Calculated properties

crystal	symmetry	case	method	remark	ΔH_f [eV atom⁻¹]	expt.
trigonal Al2 Co2 Ga1	#164	-	RPA@r²SCAN	-	-0.3	-
ceria (CeO2)	Fm-3m	-	DFT (PBEsol)	-	-3.5	formation enthalpy = -1088.7 kJ/mol, or -3.7612 eV/atom (cerianite, 298.15 K)
monoclinic Ba2 Bi1 H2 Mg2 Sb1	#11	(2,2) superlattice	DFT (r2SCAN)	-	-0.8	-
orthorhombic Cd1 Hg1 Mg1 Se4 Zn1	#25	(1,1) superlattice	hybrid DFT (HSE06)	-	-0.8	-
hexagonal B2 Ir3 Pu1	#191	-	DFT (r2SCAN)	doubtful: it includes the strain energy of another functional's geometry	-0.7	-
TiNb2	Cmcm	-	PET-OMat-S (machine-learned potential)	-	0.0	-
rhombohedral Cu1 Ni5 Sb2	#166	-	DFT (r2SCAN)	-	-0.1	-
B2 RhGa	#221	-	DFT (PBEsol)	-	-0.7	formation enthalpy = -146 kJ/mol (give or take 0.024, by direct synthesis calorimetry)
monoclinic O1 Y4	#15	-	SevenNet-0 (machine-learned potential)	-	-1.2	-
orthorhombic C1 Co1 Ir1 Mg1 Ru1	#25	(4,4) superlattice	DFT (PBEsol)	-	0.0	-
V6GaIr	Pm-3	1 + 1 superlattice	DFT (r2SCAN)	-	-0.4	-
TaWAs2	Pmc21	1 + 1 superlattice	DFT (LDA)	doubtful: it includes the strain energy of another functional's geometry	-0.3	-
A15 Mo₃Ga	#223	-	PET-MAD-S 1.6 (machine-learned potential)	-	-0.2	formation enthalpy = -66.4 kJ/mol (powder, high-temperature direct synthesis calorimetry)
ZnGa2Se2S2	Cmm2	1 + 1 superlattice	hybrid DFT (HSE06)	-	-0.8	-
Al2SeSBrCl	Pm	2 + 2 superlattice	r²SCAN+D3(BJ)	-	-1.4	-
rhombohedral Nb3 Ta3 Zn2	#148	(2,2) superlattice	MS-B86bl	doubtful: it includes the strain energy of another functional's geometry	0.0	-
trigonal As1 Cu1 Mg1 P1 Y1	#156	(1,1) superlattice	vdW-DF2	-	-0.9	-
tetragonal Co1 Ir1 Zr4	#97	-	DFT (PBEsol)	-	-0.5	-
hexagonal Bi1 Hg1 Sr1	#186	-	hybrid DFT (HSE06)	doubtful	-0.6	-
rock-salt SrO	Fm-3m	-	DFT (PBEsol)	-	-2.8	formation enthalpy = -592 kJ/mol (298 K, Kubaschewski thermochemical tables)
tetragonal Hg1 Sn1 Sr2	#123	-	WC	doubtful: it includes the strain energy of another functional's geometry	-0.7	-
monoclinic Br2 Cs1 F4 Hf1 Rb1	#8	(1,1) superlattice	PET-MAD-S 1.6+D3(BJ) (machine-learned potential)	doubtful: it relaxed to a cell whose proportions differ from the given one's by over 8%	-3.2	-
monoclinic Al2 Ga2 S1 Se3 Te2	#8	(1,1) superlattice	PBEsol+D3	doubtful: it includes the strain energy of another functional's geometry	-0.6	-
trigonal Be1 Ca2 H2 Mg1 Sb2	#156	(2,2) superlattice	TM	-	-0.6	-
orthorhombic As1 Mo1 P1	#29	(2,2) superlattice	DFT (r2SCAN)	-	-0.4	-
rhombohedral Cd1 Ge1 P2	#160	-	PET-MAD-S 1.6 (machine-learned potential)	-	0.0	Cd1 Ge1 P2 (I-42d): formation enthalpy = -0.252 eV/atom
TaCoIr	Pmma	2 + 2 superlattice	PET-OMat-S (machine-learned potential)	-	-0.4	-
LaAg2AlIn	I4mm	3 + 3 superlattice	PET-OMat-S (machine-learned potential)	-	-0.3	-
SrO4	P2/m	-	DFT (LDA)	doubtful: it includes the strain energy of another functional's geometry	-1.4	-
PdCuIn2Bi	P3m1	-	DFT (PBEsol)	-	-0.1	-
hexagonal C2 Ge1 Sn1 V4	#187	(1,1) superlattice	DFT (PBEsol)	-	-0.5	-
tetragonal Cu3 Ti2	#129	-	SevenNet-0 (machine-learned potential)	-	-0.1	formation enthalpy = -46.8 kJ/mol (calorimetry)